When TiSn3S8 (R-3m) is calculated with HSE06, the theoretical smallest direct gap is 1.452 eV. We ran PBE on ZnMgO2 (P3m1) ([0001] axis strained by +2%, remaining dimensions unchanged) and found that its theoretical smallest direct gap is 1.632 eV. As measured, ZnMgO2 (alloy, P63mc) has a band gap of 4.5 eV (film). When Sn2SeS3 (R-3m) is calculated with WC, the theoretical smallest direct gap is 0.553 eV. When BN (P-6m2) is calculated with HSE06@PBE, the theoretical smallest direct gap is 5.876 eV. Experiment gives BN (hexagonal (h-BN), P63/mmc) a smallest direct gap of 6.45 eV (film, doped, 300 K, photocurrent excitation spectroscopy).